Calculated properties

[HISS] hexagonal Ca1 Si1 Zn1 (#194): calculated band gap = 0.00 eV
[DFT-HSE06] Ni2CuGa (I-4m2): calculated band gap = 0.00 eV
[DFT-HSE06] LaBi2 (Pnma): calculated band gap = 0.00 eV
[optB88-vdW] Sc3GaAlN5 (R3m), +3% uniaxial strain along [0001]: calculated band gap = 2.20 eV
[HSEsol] rhombohedral Ag1 Ba1 Cu1 Zn1 (#160): calculated band gap = 0.00 eV
[evGW0@r2SCAN] CaZnP (C2/m), +3% uniaxial strain along [010]: calculated band gap = 1.16 eV
[HSE12] hexagonal Fe3 Ga1 Sb2 (#191): calculated band gap = 0.00 eV
[DFT-PBEsol] orthorhombic Ag2 Se1 (#63), on the lattice of Ag2S: calculated band gap = 0.60 eV [expt.: unstrained Ag2 Se1 (P212121): band gap = 0.2 eV (polycrystal)]
[HISS+SOC] NaLi2AcP2 (P-3m1): calculated band gap = 1.67 eV
[DFT-HSE06] B19 MoIr, +2% biaxial strain in the (001) plane: calculated band gap = 0.00 eV [expt.: unstrained MoIr (Pmma): band gap = 0 eV (a metal, no gap)]
[DFT-HSE06] trigonal Al1 Cl6 Cs1 Pb1 (#149): calculated band gap = 5.02 eV
[DFT-HSE06] Ta2TiCo9 (P-3m1), +3% biaxial strain in the (0001) plane: calculated band gap = 0.00 eV
[DFT-HSE06] rhombohedral In1 Lu1 Se2 (#160), +1% biaxial strain in the (0001) plane: calculated band gap = 1.14 eV
[DFT-r2SCAN] monoclinic Ba2 Br2 Hg1 S2 (#12): calculated band gap = 3.32 eV
[DFT-HSE06] trigonal As5 Ga6 P1 (#156): calculated band gap = 1.47 eV
[r2SCAN+D3(BJ)-ATM] tetragonal Ca1 H8 Sr3 (#139): calculated band gap = 0.94 eV